When MgCd$_{3}$O$_{4}$ (space group Amm2, orthorhombic) is calculated with r2SCAN meta-GGA, the cell volume per atom is 15.9 Å^3/atom.

In experiments on Rb2Se (Fm-3m), the volume is 42.97 Å³/atom (diffraction). When cubic Rb$_{2}$Se is calculated with MACE-MPA-0 (machine-learned potential), the cell volume per atom is 45.8 Å^3/atom.

We ran r2SCAN meta-GGA on La$_{2}$YAlO$_{6}$ (space group P2$_{1}$, monoclinic) and found that its cell volume per atom is 15.0 Å^3/atom.

When CoCu (space group P$\bar{6}$m2, hexagonal) is calculated with GGA-PBEsol, the cell volume per atom is 10.9 Å^3/atom.

We ran GGA-PBEsol on SnPb$_{2}$GeSe$_{2}$S$_{2}$ (space group Pm, monoclinic) and found that its cell volume per atom is 25.6 Å^3/atom.

We ran PET-OMAD-S (machine-learned potential) on In$_{4}$AlAs$_{2}$P$_{2}$Sb (space group C2, monoclinic) and found that its cell volume per atom is 26.9 Å^3/atom.

When Ba$_{4}$ZrTiSn$_{2}$O$_{12}$ (space group I4/mmm, tetragonal) is calculated with rigid-ion Morse (force field), the cell volume per atom is 13.9 Å^3/atom.

We ran r2SCAN meta-GGA on ScY2AlO6 (space group P-6m2) and found that its cell volume per atom is 12.7 Å^3/atom.

When GaBAl2N4 (space group Pm) is calculated with PET-OMat-S (machine-learned potential), the cell volume per atom is 9.7 Å^3/atom.

As measured, Al (Fm-3m) has a volume of 16.60 Å³/atom (diffraction). When Al is calculated with RPBE+D3, the cell volume per atom is 16.1 Å^3/atom.

When Sb3Ga3P2As4 (space group Cm) is calculated with GGA-PBE, the cell volume per atom is 25.0 Å^3/atom.

When Sn3GeSi2N8 (space group Pm) is calculated with GGA-PBEsol, the cell volume per atom is 13.7 Å^3/atom.

When V2SeS (space group Pmmn) is calculated with GGA-PBEsol, the cell volume per atom is 14.2 Å^3/atom.

When CsRb (space group P2$_{1}$/m, monoclinic) is calculated with GGA-PBE, the cell volume per atom is 79.0 Å^3/atom.

When InSc2AlO6 (space group R3) is calculated with SevenNet-0 (machine-learned potential), the cell volume per atom is 11.4 Å^3/atom.

We ran GFN1-xTB (tight binding) on AlGa$_{3}$P$_{3}$As (space group Amm2, orthorhombic) and found that its cell volume per atom is 22.4 Å^3/atom.

We ran rev-vdW-DF2 on rhombohedral HfCdCl6 (space group R-3m, rhombohedral) and found that its cell volume per atom is 34.7 Å^3/atom.

We ran MACE-MPA-0 (machine-learned potential) on CsRbO$_{2}$ (space group Pmmn, orthorhombic) and found that its cell volume per atom is 25.9 Å^3/atom.

When Pd$_{4}$Te$_{3}$S$_{5}$ (space group R3, rhombohedral) is calculated with MACE-MPA-0 (machine-learned potential), the cell volume per atom is 20.4 Å^3/atom.

We ran GGA-PBEsol on Pb2SnSe3 (space group Immm) and found that its cell volume per atom is 27.7 Å^3/atom.

We ran GGA-PBEsol on SiSn (space group Pm) and found that its cell volume per atom is 27.7 Å^3/atom.

We ran GFN1-xTB (tight binding) on InGa$_{3}$P$_{2}$As$_{2}$ (space group Pm, monoclinic) and found that its cell volume per atom is 23.6 Å^3/atom.

In experiments on IrSi (Pnma), the volume is 13.99 Å³/atom (diffraction). We ran GGA-PBEsol on MnP-type IrSi and found that its cell volume per atom is 14.0 Å^3/atom.

When Cd$_{6}$Te$_{5}$Se (space group P31m, trigonal) is calculated with r2SCAN+D4, the cell volume per atom is 33.8 Å^3/atom.

We ran rVV10 on SnSSe (space group P-6m2) and found that its cell volume per atom is 24.4 Å^3/atom.

We ran r2SCAN meta-GGA on Al2SbAs (space group R3m) and found that its cell volume per atom is 26.1 Å^3/atom.

When Sc$_{2}$GaN$_{3}$ (space group Cmc2$_{1}$, orthorhombic) is calculated with r2SCAN meta-GGA, the cell volume per atom is 12.6 Å^3/atom.

We ran r2SCAN meta-GGA on Cd$_{2}$HgS$_{2}$Te (space group P3m1, trigonal) and found that its cell volume per atom is 28.7 Å^3/atom.

When CsNa$_{2}$ (space group P6$_{3}$/mmc, hexagonal) is calculated with GGA-PBEsol, the cell volume per atom is 52.3 Å^3/atom.

We ran PET-OMAD-S (machine-learned potential) on zinc-blende SiGe and found that its cell volume per atom is 21.2 Å^3/atom.

We ran GGA-PBEsol on Cd5HgSTe5 (space group P1) and found that its cell volume per atom is 32.7 Å^3/atom.

We ran r2SCAN+D3(BJ) on Hg$_{3}$Sb$_{2}$S$_{2}$Cl$_{8}$ (space group C2/m, monoclinic) and found that its cell volume per atom is 26.6 Å^3/atom.